Calculated properties

- Li2TaAsO6 in R3, rhombohedral, under biaxial strain of +2.4% in the (0001) plane: HSE06@PBE calculated band gap E_g 4.23 eV
- Hf-Nb compound HfNb in P21/m, monoclinic: PBEsol calculated band gap E_g 0.00 eV [observed: HfNb (phase not stated): band gap 0 eV (a metal, no gap)]
- ordered AlP0.5As0.5 in P3m1, trigonal: r2SCAN+rVV10 calculated band gap E_g 1.63 eV
- 4H-Cu in P63/mmc, hexagonal: PW91 calculated band gap E_g 0.00 eV [observed: Cu (Fm-3m): band gap 0 eV (a metal, no gap)]
- SiSe2 in I-42d, tetragonal: GW (G0W0@PBE) calculated band gap E_g 3.62 eV [observed: SiSe2 (phase not stated): band gap 2.4 eV]
- MoSSe in P-6m2, hexagonal, +2% biaxial strain in (0001), no Poisson relaxation: LDA calculated band gap E_g 0.31 eV [observed: MoSSe (P3m1): optical gap 1.78 eV (film, 1 layer, 0 K, photoluminescence of the neutral exciton)]
- ordered HgS0.5Te0.5 in P3m1, trigonal, under biaxial strain of +1% in the (0001) plane: r2SCANh (remark: doubtful: the k-mesh, or the interpolation on it, may be too coarse) calculated band gap E_g 0.25 eV
- In3Ga5Te3Se5 in P3m1, -0.8% biaxial strain in the (11-20) plane: LDA calculated band gap E_g 0.00 eV
- Cs2Pb2Cl3Br3 in Pmmm, orthorhombic: HSE06@PBE calculated band gap E_g 2.10 eV [observed: CsPbBr1.5Cl1.5 (alloy, Pnma): band gap 2.72 eV]
- ordered In0.75Al0.25N in Cmmm, orthorhombic: r2SCANh calculated band gap E_g 1.37 eV
- Al4AsPSb2 in Pmm2, orthorhombic, Pm ordered phase, 62% dissimilar pairs: PW91 calculated band gap E_g 0.65 eV
- YLaAl2O6 in P-3m1: LDA calculated band gap E_g 3.32 eV
- La2Y2N3F3 in Pm: HSE06@PBE calculated band gap E_g 2.34 eV
- GaAlCO in P3m1, trigonal, +3.6% [0001] uniaxial strain, lateral dimensions fixed: PBEsol calculated band gap E_g 0.00 eV
- cubic Rb2S: PBE0 calculated band gap E_g 3.81 eV
- alpha-cristobalite GeO2 in P41212, tetragonal: GW (G0W0@PBE) calculated band gap E_g 5.83 eV [observed: GeO2 (rutile, P42/mnm): band gap 4.68 eV]
- tin carbide (SnC) in P63mc, hexagonal: RPBE calculated band gap E_g 0.58 eV
- simple cubic Sb, R-3m starting geometry: r2SCAN+D3(BJ) calculated band gap E_g 0.00 eV [observed: Sb (amorphous): band gap 0.1 eV]
- BAl2P2As in Imm2, orthorhombic: PBEsol calculated band gap E_g 0.51 eV
- Al, under biaxial strain of -2.4% in the (110) plane: PBEsol calculated band gap E_g 0.00 eV [observed: unstrained Al (Fm-3m): band gap 0 eV (a metal, no gap)]
- InBi in F-43m: PW91 calculated band gap E_g 0.00 eV
- GeSi2O6 in C222, +3% uniaxial strain along [001]: HSE06@PBE calculated band gap E_g 6.45 eV
- cubic SrZrO3 in Pm-3m, cubic, under biaxial strain of +3% in the (111) plane: B3LYP calculated band gap E_g 4.77 eV
- LaCuOSe in P4/nmm, tetragonal, under biaxial strain of -1% in the (110) plane: PBE calculated band gap E_g 1.55 eV [observed: unstrained LaCuOSe (P4/nmm): band gap 2.8 eV (powder, diffuse reflectance absorption edge)]
- CdHgZn2S4 in P3m1: GW (G0W0@PBE) calculated band gap E_g 1.43 eV
- wurtzite BP in P63mc, hexagonal: HSE06@PBE calculated band gap E_g 1.76 eV [observed: BP (F-43m): band gap 2.0 eV (300 K)]
- quartz (SiO2) in P3221, trigonal, +2.4% strain applied along the [0001] axis: HSE06@PBE calculated band gap E_g 7.61 eV [observed: unstrained SiO2 (quartz, P3121): band gap 9.0 eV (approximate)]
- BAl3As4 in Amm2, orthorhombic, under biaxial strain of -1.5% in the (100) plane: PBEsol calculated band gap E_g 0.42 eV
- Hf2P2S in P-3m1, trigonal: GW (G0W0@PBE) calculated band gap E_g 0.32 eV
- W2MoS4Se2, sheet: PBEsol calculated band gap E_g 1.77 eV
- rhombohedral BaTiO3 in R3m, +4.5% shear strain between [0001] and [11-20]: GW (G0W0@LDA) calculated band gap E_g 4.02 eV [observed: unstrained BaTiO3 (P4mm): band gap 3.4 eV]
- ordered WSe1.5Te0.5 in Pmn21, orthorhombic: HSE06 calculated band gap E_g 1.27 eV